## InGa7Te3Se5 (P3m1), Sn substituting for Ga (site 3 of 7), 1 in 21
HSE06+D3(BJ) results
theoretical widest gap in the density of states around E$_{F}$: 0.770 eV
maximum local spin moment: 0.140 Bohr magnetons

## Ba2TiSnO6 (Fm-3m)
HISS results
theoretical widest gap in the density of states around E$_{F}$: 5.586 eV
theoretical electronic gap between occupied and empty levels: 5.586 eV

## ordered Mg$_{0.5}$Hg$_{0.25}$Zn$_{0.25}$Te (No. 115), gallium on the zinc site (Ga$_{Zn}$), 1 in 4
r²SCAN+D3(BJ)-ATM results
remark: doubtful
theoretical widest gap in the density of states around E$_{F}$: 0.937 eV

## InGaS$_{3}$ (No. 169)
HSE06 results
theoretical widest gap in the density of states around E$_{F}$: 3.183 eV
theoretical electronic gap between occupied and empty levels: 3.183 eV
experimental value: band gap = 2.73 eV (imaging spectroscopic ellipsometry)

## SnGe8Si3 (C2), Pb substituting for Ge (site 4 of 5), 1 in 24
r²SCANh results
theoretical widest gap in the density of states around E$_{F}$: 0.800 eV
theoretical electronic gap between occupied and empty levels: 0.800 eV

## K$_{4}$Na$_{2}$AsBi (No. 187)
HSE06 results
theoretical widest gap in the density of states around E$_{F}$: 0.482 eV
theoretical electronic gap between occupied and empty levels: 0.482 eV

## Ag$_{2}$ZnSiTe$_{4}$ (No. 82), antimony on the silicon site (Sb$_{Si}$), 20% Sb
r2SCAN results
theoretical widest gap in the density of states around E$_{F}$: 0.457 eV
theoretical electronic gap between occupied and empty levels: 0.136 eV

## HfVF$_{6}$ (No. 225), chlorine on the fluorine site (Cl$_{F}$), 4.17% Cl
HSE06 results
theoretical widest gap in the density of states around E$_{F}$: 3.629 eV
theoretical electronic gap between occupied and empty levels: 3.629 eV
net spin magnetic moment per cell: 12 Bohr magnetons
maximum local spin moment: 2.441 Bohr magnetons

## Cd$_{2}$ZnS$_{3}$ (No. 31), neutral zinc-on-cadmium antisite defect (Zn$_{Cd}$) (site 2 of 2), 24-atom cell
r²SCAN+rVV10 results
theoretical widest gap in the density of states around E$_{F}$: 1.726 eV
theoretical electronic gap between occupied and empty levels: 1.726 eV

## Ag$_{2}$SiSe$_{3}$ (No. 14), antimony on the selenium site (Sb$_{Se}$) (4-fold site), 1 in 12
HSE06 results
theoretical widest gap in the density of states around E$_{F}$: 0.962 eV
theoretical electronic gap between occupied and empty levels: 0.962 eV
net spin magnetic moment per cell: 1 Bohr magnetons
maximum local spin moment: 0.460 Bohr magnetons

## tetragonal scheelite BiVO4 (I41/a), W substituting for V, 1 in 4
mBEEF results
theoretical widest gap in the density of states around E$_{F}$: 2.040 eV
theoretical electronic gap between occupied and empty levels: 0.000 eV

## In$_{4}$NP$_{2}$As (No. 1), lead on the indium site (Pb$_{In}$) (site 3 of 4), 1 in 16
HSE06 results
remark: doubtful: the moment doesn't fit the electron count, so bands are partly filled on this k-mesh
theoretical widest gap in the density of states around E$_{F}$: 0.731 eV
theoretical electronic gap between occupied and empty levels: 0.000 eV
net spin magnetic moment per cell: 0.752 Bohr magnetons
maximum local spin moment: 0.188 Bohr magnetons